Computed values

Within mBEEF, ScBiGa2O6 [P-3] (on the lattice of YScGa2O6) is found to have an electron effective mass of 1.05 m_e. monoclinic Al$_{4}$CoCu$_{4}$Ni [#8] was studied in PET-OMat-S (machine-learned potential), where its bulk modulus K equals 125 GPa. Within CHGNet 0.3.0+D3(BJ) (machine-learned potential), monoclinic C$_{6}$H$_{6}$N$_{2}$O$_{5}$ [#14] (P = 4 GPa) is found to have an atomic volume of 8 Å³ per atom. In the lab, C6H6N2O5 (P21/c) at ambient pressure shows a volume of 10.14 Å³/atom (150 K, diffraction). Within hybrid DFT (HSE06), a two-dimensional structure of Mo$_{2}$S$_{6}$W (+4.5% equibiaxial in-plane strain) is found to have a computed direct band gap of 1.120 eV, a hole conductivity effective mass (directional harmonic mean) of 1.690 m_e, an energy relative to the unstrained structure of 63.53 meV per atom and a mean normal membrane stress (tension positive) of 7.205 N/m. Within DFT (PBEsol), Ru2Co3Ag3 [Pmm2] is found to have a heat of formation of 0.5 eV atom⁻¹. Within DFT (PBEsol), tetragonal Ba$_{2}$F$_{2}$HgSe$_{2}$ [#115] is found to have a hole conductivity effective mass (directional harmonic mean) of 0.622 m_e, a G$_{Hill}$ of 24.00 GPa, a modulus of elasticity (Hill average) of 62.01 GPa, a C11 of 92.79 GPa and a C12 of 26.87 GPa. Within r2SCAN+rVV10, orthorhombic CuGa$_{2}$Te$_{4}$ [#39] is found to have an atomic volume of 29 Å³ per atom. triclinic C$_{4}$N$_{5}$Te$_{3}$ [#2] (P = 4.5 GPa) was studied in r2SCAN+D3(BJ), where its computed electronic band gap equals 0.0 eV. orthorhombic OSSr [#44] (cell parameters taken from CaSO) was studied in hybrid DFT (HSE06), where its computed electronic band gap equals 2.6 eV. tetragonal Ag$_{2}$AlBaMg [#119] (uniaxially strained by +0.5% along [110]) was studied in DFT (r2SCAN), where its average lateral strain equals -0.198 %. L12 TiIr3 [Pm-3m] (at 8 GPa) was studied in WC, where its DOS near E$_{F}$ (about ±0.2 eV) equals 0.662 states/eV per atom and its mean Fermi velocity ⟨v$_{F}$⟩ equals 4.977 10⁵ m/s. rhombohedral Co$_{4}$NbTi [#160] was studied in DFT (PBEsol), where its DOS near E$_{F}$ (about ±0.4 eV) equals 1.442 states/eV per atom, its near-E$_{F}$ spin polarization equals -6.20 %, its largest local spin magnetic moment μ$_{spin}$ equals 0.249 μB and its ΔE vs. F-43m order equals 0.818 meV per atom. monoclinic ordered Hf$_{0.5}$Ti$_{0.5}$S$_{1.5}$Se$_{0.5}$ [#6] was studied in DFT (LDA), where its computed electronic band gap equals 0.0 eV. Within DFT (PBEsol), CaY3Al8 [R3m] (-3% biaxial strain in the (0001) plane, other dimensions held) is found to have a DOS near E$_{F}$ (about ±0.4 eV) of 0.532 states/eV per atom, an energy relative to the unstrained structure of 23.19 meV per atom and an avg. in-plane stress (+ = tension) of -6.617 GPa. cubic AgMgPd$_{2}$ [#225] was studied in RPA@r2SCAN, where its total energy with respect to the P4/mmm structure equals 10.36 meV per atom. orthorhombic Co$_{5}$Cu [#65] ((100) plane strained biaxially by +1.5%) was studied in hybrid DFT (HSE06), where its computed electronic band gap equals 0.0 eV. Within HISS, SrAg4Zn [P-6m2] is found to have a computed electronic band gap of 0.0 eV. Within DFT (r2SCAN), rhombohedral Cl$_{6}$CsTc [#166] is found to have an a-axis length of 6.697 Å, a lattice parameter c of 18.36 Å, a D$_{calc}$ of 3.097 g/cm³ and a ⟨d$_{NN}$⟩ of 2.490 Å. monoclinic Ca$_{8}$CoNi$_{3}$ [#6] was studied in PET-OMat-S (machine-learned potential), where its G$_{Hill}$ equals 14.09 GPa, its modulus of elasticity (Hill average) equals 35.37 GPa, its Voigt-Reuss-Hill Poisson ratio ν$_{VRH}$ equals 0.256, its polycrystalline P-wave velocity equals 4.009 km s⁻¹, its transverse acoustic velocity v$_{T}$ in polycrystalline form equals 2.297 km s⁻¹ and its Debye temperature from elastic wave velocities equals 247.8 K. Within hybrid DFT (HSE06), SrCaO2 [P-3m1] is found to have a computed electronic band gap of 4.6 eV. Tl2RbAsF6 [Fm-3m] was studied in DFT (r2SCAN), where its onset of the high-absorption region (α ≥ 10/μm) equals 5.570 eV, its reflectivity R(λ = 589 nm) equals 8.351 %, its real refractive index (589 nm) equals 1.813, its 589 nm extinction coefficient equals 0.000, its real refractive index (193 nm) equals 1.921 and its 193 nm extinction coefficient equals 1.122. Within r2SCAN+SOC, tetragonal Ag$_{2}$Al$_{4}$IrPt [#99] is found to have a DOS near E$_{F}$ (about ±0.2 eV) of 0.273 states/eV per atom. rhombohedral Br$_{6}$CdSi [#148] was studied in DFT (r2SCAN), where its heat of formation equals -0.8 eV atom⁻¹. Within PET-OMAD-S (machine-learned potential), okayamalite (B$_{2}$Ca$_{2}$O$_{7}$Si) (uniaxially strained by +2% along [100]) is found to have an atomic volume of 10 Å³ per atom. Measurements on unstrained B2Ca2O7Si (P-421m) find a volume of 10.19 Å³/atom (diffraction). Within hybrid DFT (HSE06), SnGePb4 [P-3m1] (at 1 GPa) is found to have a DOS near E$_{F}$ (about ±0.4 eV) of 0.197 states/eV per atom. cubic Pt$_{7}$V [#225] (P = 4 GPa) was studied in DFT (r2SCAN), where its a-axis length equals 7.818 Å, its D$_{calc}$ equals 19.69 g/cm³, its ⟨d$_{NN}$⟩ equals 2.764 Å, its d$_{min}$(V–first shell) equals 2.764 Å, its longest V–neighbour distance in the first coordination sphere equals 2.764 Å and its relative change in volume ΔV/V$_{0}$ equals -1.493 %. SiCl4 [I-43m] (at 1.5 GPa) was studied in MACE-MPA-0+D3(BJ) (machine-learned potential), where its atomic volume equals 30 Å³ per atom. trigonal Ge$_{4}$Ir [#152] (uniaxially strained by +1% along [11-20]) was studied in DFT (r2SCAN), where its DOS near E$_{F}$ (about ±0.4 eV) equals 0.205 states/eV per atom, its energy relative to the unstrained structure equals 0.796 meV per atom and its uniaxial stress σ (positive in tension) equals 1.503 GPa. Within MACE-MPA-0 (machine-learned potential), Fe6Co [R-3m] is found to have an atomic volume of 12 Å³ per atom. cubic O$_{6}$PdSr$_{2}$Zr [#225] was studied in DFT (r2SCAN), where its atomic volume equals 13 Å³ per atom. cubic AgBr$_{6}$Fr$_{2}$ [#225] was studied in PET-MAD-S 1.6 (machine-learned potential) (remark: without LO-TO splitting), where its highest optical phonon frequency at Γ equals 194 cm-1. CaCdV2O7 [C2] was studied in DFT (PBEsol), where its atomic volume equals 14 Å³ per atom.